- Ba4Y2ScAlSe10 (#8): PET-OMat-S (machine-learned potential) shear modulus (Hill average) 15.88 GPa, Young's modulus (Hill average) 40.36 GPa, Poisson's ratio (Hill average) 0.271, longitudinal speed of sound in a polycrystal 3.242 km/s, transverse speed of sound in a polycrystal 1.818 km/s, elastic Debye temperature 192.8 K
- Mn3PtNi2Sb3 (#156), -3% biaxial strain in the (0001) plane: PW91 density of states within about 0.2 eV of the Fermi level 0.224 states/eV per atom, spin polarisation near the Fermi level 86.12 %, largest spin moment on one atom 4.055 μB
- ZrHf3O8 (#25): DFT (PBEsol) density 5.090 g/cm³, mean distance to the nearest neighbour 1.977 Å, lattice constant a 3.977 Å, lattice constant b 6.435 Å, lattice constant c 9.622 Å, mean distance from the Hf site to its 5 nearest neighbours 2.017 Å
- PbZrO2Se (#99), +2% biaxial strain in the (100) plane: DFT (LDA) electron effective mass 0.61 m_e
- Ba3ZrTi2O9 (Cmmm), +1.6% uniaxial strain along [100]: PET-OMAD-S (machine-learned potential) energy relative to the unstrained cell 2.658 meV/atom, uniaxial stress, positive in tension 3.992 GPa
- TiBiFe2O6 (R3): DFT (LDA) density of states within about 0.2 eV of the Fermi level 0.851 states/eV per atom, spin polarisation near the Fermi level 14.52 %, largest spin moment on one atom 3.786 μB
- SrCaZr2O6 (#121): DFT (r2SCAN) electron effective mass 0.88 m_e
- MoVS4 (P-6m2), -0.5% biaxial strain in the (0001) plane: DFT (LDA) magnetic moment 0.0 μB/atom
- NbWRu2O8 (P2/m): PET-OMat-S (machine-learned potential) (remark: doubtful: it relaxed to a cell whose proportions differ from the given one's by over 8%) lowest optical phonon at the zone centre (negative if imaginary) -87.51 cm⁻¹
- thortveitite-type indium pyrosilicate, +1.2% uniaxial strain along [100]: PBE+D3 energy relative to the unstrained cell 1.054 meV/atom, uniaxial stress, positive in tension 2.272 GPa
- Na6AsPSe8 (#81), +1.5% biaxial strain in the (001) plane: MACE-MPA-0 (machine-learned potential) (remark: doubtful) energy relative to the unstrained cell 1.389 meV/atom, mean in-plane stress, positive in tension 0.566 GPa
- Sn4ZnS5 (I4/mmm): DFT (PBEsol) density 5.050 g/cm³, mean distance to the nearest neighbour 2.527 Å, lattice constant a 4.025 Å, lattice constant c 28.43 Å, mean distance from the S site to its 6 nearest neighbours 2.850 Å
- wurtzite InAs (P63mc): r2SCAN+D4 volume 28 Å³/atom [observed: InAs (F-43m): volume = 27.79 Å³/atom (diffraction)]
- W4S3Se5 (#156), -1% biaxial strain in the (0001) plane: r2SCAN+D3(BJ) strain normal to the (0001) plane 0.391 %
- SnSi5Ge6 (#8): DFT (PBE) (remark: doubtful) electron effective mass 0.10 m_e
- Mg3N2O8 (P21/c), -2% uniaxial strain along [001]: DFT (PBE) hole mass (harmonic mean over directions) 6.189 m_e, energy relative to the unstrained cell 1.840 meV/atom, uniaxial stress, positive in tension -2.336 GPa
- HgZn3S2Se2 (#8): Stillinger-Weber (force field) shear modulus (Hill average) 27.80 GPa, Young's modulus (Hill average) 73.98 GPa, Poisson's ratio (Hill average) 0.331, longitudinal speed of sound in a polycrystal 4.392 km/s, transverse speed of sound in a polycrystal 2.210 km/s, elastic Debye temperature 261.1 K
- LiHP2O6 (#155): PBEsol+D3(BJ) theoretical band gap 3.1 eV
- Ti5V2C2N5 (#160), +1.5% biaxial strain in the (0001) plane: DFT (PBE) strain normal to the (0001) plane -0.982 %
- SnBi (Fm-3m): WC density of states within about 0.2 eV of the Fermi level 0.599 states/eV per atom
- hcp Cu (P63/mmc), +2% biaxial strain in the (11-20) plane: DFT (LDA) lowest optical phonon at the zone centre (negative if imaginary) 92.41 cm⁻¹
- 2H-copper aluminum dioxide, -1% biaxial strain in the (0001) plane: rigid-ion Morse (force field) energy relative to the unstrained cell 2.461 meV/atom, mean in-plane stress, positive in tension -4.085 GPa
- cubic CaZrO3 (Pm-3m): DFT (PBEsol) lowest optical phonon at the zone centre (negative if imaginary) -177.0 cm⁻¹, mean electronic relative permittivity 4.686, long-wavelength refractive index (mean over directions) 2.165, birefringence (extraordinary less ordinary index) 0.000 [observed: CaZrO3 (orthorhombic perovskite, Pnma): refractive index = 2.06 (at 589 nm, greatest principal value)]
- SiO2 (silicon(IV) oxide) (#227), +2.4% uniaxial strain along [001]: PET-OMAD-S (machine-learned potential) energy relative to the unstrained cell 2.430 meV/atom, uniaxial stress, positive in tension 1.961 GPa
- SnSiGe2 (R3m), +2.4% uniaxial strain along [0001]: DFT (r2SCAN) theoretical band gap 0.0 eV
- diamond (carbon), -1% uniaxial strain along [001]: DFT (LDA) (remark: without LO-TO splitting) highest zone-center phonon 1340 cm-1 [observed: unstrained C (diamond, Fd-3m): highest zone-centre phonon = 1332 cm⁻¹ (single crystal, Raman)]
- CuTlO2 (#194), at 12 GPa: PW91 (remark: doubtful: it includes the strain energy of another functional's geometry) enthalpy relative to the P4/mmm structure 73.66 meV/atom
- Ti6Fe16Ir7 (#225): DFT (PBE) lattice constant a 11.74 Å
- Ga3Te2S (#164): SevenNet-l3i5 (machine-learned potential) lowest optical phonon at the zone centre (negative if imaginary) 53.27 cm⁻¹
- SnSi3 (#156), at 1.5 GPa: DFT (r2SCAN) volume 23 Å³/atom
- Li3TaO4 (trilithium tantalate) (#31), +0.5% uniaxial strain along [001]: DFT (r2SCAN) (remark: doubtful) hole mass (harmonic mean over directions) 3.470 m_e
- WNb (#221): DFT (PBEsol) density of states within about 0.2 eV of the Fermi level 0.571 states/eV per atom, mean Fermi velocity 8.368 10⁵ m/s, Drude plasma energy (mean over directions) 8.361 eV, resistivity times mean free path, ρλ (mean over directions) 6.650 10⁻¹⁶ Ω m²